First-principles data

According to PBEsol, KTaO3 in Pm-3m has a cell length a of 3.987 angstrom. In the lab, KTaO3 (Pm-3m) shows a = 3.989 Å (perovskite, cubic, 298 K).

At the PBEsol level, fergusonite LaNbO₄ shows a cell length a of 7.248 angstrom, a b-axis length of 11.421 angstrom, a cell length c of 5.157 angstrom and a lattice angle β of 130.24 degrees. Measurements on LaNbO4 (C2/c) find a = 7.358, b = 11.538, c = 5.213 Å (single crystal, single-crystal X-ray diffraction, on the paper's own axes).

At the PBE level, CsGdZnTe₃ in Cmcm, orthorhombic shows a cell length a of 4.474 angstrom, a b-axis length of 17.351 angstrom and a cell length c of 11.853 angstrom. In experiments on it, a = 4.416, b = 16.715, c = 11.699 Å (153 K, diffraction, on the paper's own axes).

At the r²SCAN level, Hf₂InC MAX phase shows a cell length a of 3.313 angstrom and a cell length c of 14.779 angstrom. Measurements on it find a = 3.304 Å (powder, X-ray diffraction).